Simulation summary

Experimentally, MgZn2O3 (alloy, P63mc) has a band gap of 3.99 eV (film, optical transmission). We ran vdW-DF-C09 on MgZn2O3 (P3m1) and found that its calculated band gap is 1.30 eV.